DFT results

Experiment gives CoAsS (cobaltite, Pca21) a band gap of 0.75 eV (298 K). CoAsS [P213] was studied in HSE06, where its calculated bandgap equals 1.7 eV.
As measured, unstrained Mg2SiO4 (forsterite, Pnma) has a band gap of 8.7 eV (300 K, normal-incidence specular reflectance). dimagnesium silicate [Fd-3m] (uniaxial [001] strain of +2.4%, laterally clamped) was studied in HSE06@PBE, where its calculated bandgap equals 6.6 eV.
When KNa2Sb (cubic, AlCu2Mn type, Fm-3m) is measured, the band gap is 1.0 eV (p-type). KNa2Sb [Fm-3m] (P = 3 GPa) was studied in PBE0@PBE, where its calculated bandgap equals 2.6 eV.
TaNb3Ru4Sb4 [P-43m] was studied in HSE06, where its calculated bandgap equals 1.0 eV.
As measured, CsCl (Pm-3m) at ambient pressure has a band gap of 8.1 eV. Within GW (G₀W₀@PBE), α-CsCl [Pm-3m] (at 1.5 GPa) is found to have a calculated bandgap of 7.7 eV.
Within GW (G₀W₀@PBE), LiMgAs [F-43m] is found to have a calculated bandgap of 2.0 eV.
In the lab, C (diamond, Fd-3m) at ambient pressure shows a band gap of 5.5 eV. Within GW (G₀W₀@PBE), cubic diamond (carbon) (P = 4 GPa) is found to have a calculated bandgap of 5.5 eV.
In the lab, NbB (Cmcm) shows a band gap of 0 eV (B_f, a metal, no gap). CrB-type NbB [Cmcm] was studied in RPBE, where its calculated bandgap equals 0.0 eV.
Within HSE06@PBE, RbO3Br [R3m] ((0001) in-plane biaxial strain of +1%) is found to have a calculated bandgap of 5.3 eV.
Within HSE06@PBE, strontium difluoride [Fm-3m] (constrained to the HgF2 lattice) is found to have a calculated bandgap of 9.8 eV.
Measurements on PtS (tetragonal, B17, P42/mmc) find a band gap of 0.64 eV (polycrystal, thermal gap, p-type). Within revTPSS, cooperite (platinum monosulfide) (-0.75% [001] uniaxial strain) is found to have a calculated bandgap of 0.6 eV.
Within PBE, Ru3Mo [Pm-3m] is found to have a calculated bandgap of 0.0 eV.